r2SCAN+rVV10 gives C6H7IO3 (space group P2_1) an electrons per atom (filled shells, I 5p) of 4.8 and a band centre from the valence band top (filled shells, I 5p) of -1.37 eV.

r²SCAN gives La3RhPd2Sn3 (space group P-62m) a wavelength (dip in reflectance) of 410 nm and a reflectance (dip in reflectance) of 44 %.

r²SCAN predicts that Sc8CTe4Se3 (space group R-3m) has an electrons per atom (filled shells, Te 5p) of 4.7, a band centre from the Fermi level (filled shells, Te 5p) of -3.86 eV, an electrons per atom (filled shells, Se 4p) of 4.7 and a band centre from the Fermi level (filled shells, Se 4p) of -5.20 eV.

r²SCAN gives Y3AlGe3 (space group Cmcm) a plasma frequency of 3.11 eV, a rms Fermi velocity of 4.06 ×10⁵ m/s, a resistivity times mean free path of 22.9 ×10⁻¹⁶ Ω m², a lowest plasma frequency of 2.68 eV, a highest plasma frequency of 3.44 eV and a resistivity times mean free path along best axis of 18.1 ×10⁻¹⁶ Ω m².

r²SCAN predicts that MgZnSeS (space group R3m) has an electron density of states mass of 0.18 m_e, an effective density of conduction states at 300 K of 2e+18 per cm³, a distance to the next conduction band of 1.58 eV, a hole mass of 0.78 m_e, a hole density of states mass of 2.1 m_e and an effective density of valence states at 300 K of 7.4e+19 per cm³.

r²SCAN predicts that ScCu2Sn2 (space group I4/mmm) has a quadrupole coupling size (Cu) of 1.28 MHz, a highest NQR line (Cu) of 0.642 MHz, a field gradient Vzz (Sn) of 7.25 ×10²¹ V/m² and a field gradient's asymmetry (Sn) of 0.00.

r²SCAN gives Sr3Ca2Ag4 (space group C2/m) a mean Bader charge (Sr) of 1.27 e, a mean Bader charge (Ca) of 1.19 e and a mean Bader charge (Ag) of -1.55 e.

r²SCAN gives Hf4Ni2AsP (space group Pm) a unscreened plasma energy of free electrons of 3.04 eV, a least unscreened plasma energy over polarisations of 1.88 eV, a lowest plasmon of 18.94 eV, a sunlight absorbed by an opaque piece of 49 %, a daylight through a 10 nm film of 34 % and a width of hyperbolic range of 0.00 eV.

r2SCAN+rVV10 gives C6H10N2O4 (space group Ibam) a distance to the next valence band of 0.17 eV.

HSE06 gives CoRuAlSi (space group Pmmm) a sizes of the largest moments within atomic spheres (Co) of 1.21 μB.

r²SCAN gives Pd5AgAu4 (space group P4/mmm) an energy of formation of -0.1 eV per atom.

r2SCAN+rVV10 gives Cs3CdPu2S6 (space group C2/m) a site moments (Pu) of 4.40 μB.

r2SCAN+U gives Co2Ti3W(PO4)6 (space group R3) a bulk over shear modulus of 2.50, a longitudinal sound speed of 7.41 km/s, a transverse sound speed of 3.79 km/s, a mean sound speed of 4.24 km/s, a Debye temperature of 546 K and a minimum lattice thermal conductivity of 1.6 W/(m K).

r²SCAN gives Ti3C2O (space group C2/m) a reflectance (450 nm) of 34 %, a reflectance (550 nm) of 27 %, a reflectance (633 nm) of 33 % and a reflectance (650 nm) of 37 %.

r2SCAN+rVV10 gives Tl4ZrS4 (space group P-1) a distance to the next valence band of 0.01 eV.

r2SCAN+U predicts that SrTb2Fe2O7 (space group P42/mnm) has a volume of 12 Å³ per atom. In experiments on it, the volume is 12.42 Å³/atom (diffraction).

HSE06 predicts that LiCuNp2O2Se2 (space group P-4m2) has a computed least direct gap of 2.36 eV.

r2SCAN+U gives MgNiFe4O8 (space group R3m) an effective density of valence states at 300 K of 1.2e+20 per cm³, a distance to the next valence band of its spin of 0.00 eV and a distance to the valence top of the other spin of 0.77 eV.

r2SCAN+U+rVV10 predicts that V2OBr3 (space group P21/m) has an energy of formation of -1.4 eV per atom.

r2SCAN+rVV10 predicts that C14H14ClNO5 (space group P2_1) has an electron density of states mass of 11 m_e, an effective density of conduction states at 300 K of 9.2e+20 per cm³, a distance to the next conduction band of 0.02 eV, a hole mass of 4.1 m_e, a hole density of states mass of 6.6 m_e and an effective density of valence states at 300 K of 4.2e+20 per cm³.

r2SCAN+rVV10 predicts that SrPbCl4 (space group I41/amd) has an electrons per atom (filled shells, Pb 6s) of 2.0, a band centre from the valence band top (filled shells, Pb 6s) of -5.65 eV, an electrons per atom (filled shells, Pb 6p) of 1.2, an electrons per atom (filled shells, Cl 3p) of 5.6 and a band centre from the valence band top (filled shells, Cl 3p) of -1.49 eV.

r2SCAN+rVV10 predicts that ordered YTe0.75Se0.25 (space group R-3m) has a nearest neighbours (Y–Se) of 2.86 Å and a nearest neighbours (Y–Te) of 3.01 Å.

r²SCAN predicts that BaNiAuGa2 (space group P4/nmm) has an electrons per atom (filled shells, Ga 4s) of 1.4, a band centre from the Fermi level (filled shells, Ga 4s) of -6.16 eV, an electrons per atom (filled shells, Ga 4p) of 2.4 and a band centre from the Fermi level (filled shells, Ga 4p) of -2.74 eV.

r²SCAN gives V2MnRh3 (space group Cmmm) a plasma frequency of 4.54 eV, a rms Fermi velocity of 4.12 ×10⁵ m/s, a resistivity times mean free path of 10.7 ×10⁻¹⁶ Ω m², a lowest plasma frequency of 3.56 eV, a highest plasma frequency of 5.14 eV and a resistivity times mean free path along best axis of 8.60 ×10⁻¹⁶ Ω m².